Computed values

- Y2Sc4In2PN [I4/mmm, #139]: rev-vdW-DF2 (remark: doubtful: the cell and its end members may not have kept one structure) ΔE_mix vs. P4/mmm YSc2InN and P4/mmm YSc2InP -9.360 meV per atom
- CsZn4BiAs2 [P4/mmm], at 2 GPa: DFT-HSE06 volume per atom 24.5 Å3/atom
- Pb3CdSTe3 [R3m, #160]: PBE0 computed Eg 1.49 eV
- LuPd2Ag intermetallic [P4/mmm, #123]: DFT-PBEsol bulk modulus 140 GPa
- Sc2PN [P4/mmm, #123], under 4.5 GPa: optB88-vdW softest optical mode frequency at q = 0 (negative if unstable) -137.8 cm^-1
- indium gallium aluminum antimonide (InGa2Al3Sb6) [P3m1, #156], +2% biaxial strain parallel to (11-20): PET-MAD-S 1.6+D3(BJ) (machine-learned potential) (remark: without LO-TO splitting) highest Γ-point phonon frequency 315 cm^-1
- calcium technetium oxide (CaTc2O8) [P-3m1, #164]: HSE06+D3 (remark: doubtful: it relaxed to a cell whose proportions differ from the given one's by over 8%) softest optical mode frequency at q = 0 (negative if unstable) 28.13 cm^-1
- Pd3InSnBi [R3], on the lattice of Au3InSnBi: DFT (LDA) density of states within about 0.2 eV of the Fermi energy 0.426 states/eV per atom
- B3As2Sb [P-4m2, #115]: DFT-HSE06 formation energy per atom 0.07 eV per atom
- Sc4PS4 [I4/m]: DFT-r2SCAN phonon-limited basal-plane resistivity at 300 K 33.62 uOhm cm, c-axis electron-phonon resistivity at 300 K 34.58 uOhm cm, EPC constant λ 0.248, electron mean free path at 300 K 8.693 nm
- MgScCu intermetallic [Cmcm, #63]: DFT-HSE06 computed Eg 0.00 eV
- AgInGeO4 [I-4, #82]: DFT-r2SCAN (remark: doubtful) orientationally averaged effective hole mass (harmonic average) 3.484 m₀
- rubidium mercury aluminum fluoride (RbHgAlF6) [P312, #149]: N12 average electron effective mass 0.96 m₀
- ordered In0.25Ga0.25Al0.5P0.75Sb0.25 [Cm, #8]: PET-OMat-S (machine-learned potential) Voigt–Reuss–Hill shear modulus 35.78 GPa, VRH-averaged elastic modulus E 90.43 GPa, highest Gamma-point phonon wavenumber of the calculated cell 417.2 cm^-1, ΔE_mix vs. Cm In2Al2P3Sb and Cm Ga2Al2P3Sb -5.935 meV per atom, Voigt-Reuss-Hill Poisson ratio ν_VRH 0.264, empirical Vickers hardness estimate 5.402 GPa
- TaAu5 [C2/m], at 9 GPa: DFT-r2SCAN volume per atom 16.8 Å3/atom
- mercury tin bismuth phosphide (HgSnBiP) [I212121, #24]: DFT-r2SCAN crystal density 7.463 g cm⁻³, mean NN distance 2.655 Å, cell length a 6.086 Å, lattice constant b 6.349 Å, unit-cell edge length c 12.88 Å, P-site bond length averaged over the 4 nearest neighbours 2.584 Å
- sodium yttrium sulfide (NaYS2) [R-3m, #166]: DFT-HSE06 computed Eg (direct) 4.171 eV
- MgYPt2 intermetallic [Fm-3m, #225]: DFT (LDA) C44 36.97 GPa, Voigt-Reuss-Hill Poisson ratio ν_VRH 0.419, longitudinal sound speed in the polycrystalline material 3.716 km s⁻¹, transverse sound velocity vt of the polycrystalline aggregate 1.390 km s⁻¹, Debye temperature ΘD from the average sound velocity 179.7 K
- D03 Mn3Si, -3.6% axial strain along [001] at fixed cross-section: AM05+SOC computed Eg 0.00 eV; vs measured: unstrained Mn3Si (Fm-3m): band gap = 0 eV (metallic, no gap)
- Sc3Rh2Ag intermetallic [P4/mmm, #123]: DFT-PBEsol (remark: doubtful) density of states within about 0.2 eV of the Fermi energy 0.528 states/eV per atom
- Na2Au2SnPbO4 [C2, #5], with the lattice vectors of Ag2Au2SnPbO4: SevenNet-l3i5 (machine-learned potential) softest optical mode frequency at q = 0 (negative if unstable) -41.58 cm^-1
- magnesium hafnium nitride (MgHfN2) [R-3m, #166], with the lattice vectors of MgTiN2: r2SCANh computed Eg 1.74 eV
- TiS [P63/mmc], -2.4% biaxial strain in the (10-10) plane, other dimensions held: DFT-HSE06 (remark: without LO-TO splitting) highest Γ-point phonon frequency 393 cm^-1
- Nb6IrRh intermetallic [Pm-3, #200]: PET-OMAD-S (machine-learned potential) formation energy per atom -0.34 eV per atom
- sodium lithium actinium phosphide (NaLi2AcP2) [P-3m1, #164]: DD-RSH-CAM computed Eg 1.55 eV
- L12 Pt3Ag [Pm-3m], -0.8% uniaxial strain along [001]: EAM (force field) volume per atom 15.0 Å3/atom; vs measured: unstrained Pt3Ag (Pm-3m): volume = 14.83 Å³/atom (diffraction)
- strontium aluminum tin oxide (SrAl2SnO6) [R3, #146]: DFT-PBEsol (remark: doubtful) orientationally averaged effective hole mass (harmonic average) 2.175 m₀
- rubidium barium antimonide (RbBaSb) [P63/mmc, #194]: DFT-PBEsol bulk modulus 22 GPa
- ZrTi2Ru intermetallic [P4/mmm, #123]: PET-OMat-S (machine-learned potential) formation energy per atom -0.34 eV per atom
- LaPtIn3 intermetallic [I4mm, #107]: r2SCAN+D3(BJ)-ATM+SOC density of states within about 0.2 eV of the Fermi energy 0.463 states/eV per atom
- SrO [F-43m], on the lattice of BaO: DFT-PBEsol computed Eg 2.05 eV; vs measured: unstrained SrO (Fm-3m): band gap = 5.7 eV
- ordered Mg0.25Zn0.75Se [P-4m2, #115]: GW (G0W0@HSE06) computed Eg 3.24 eV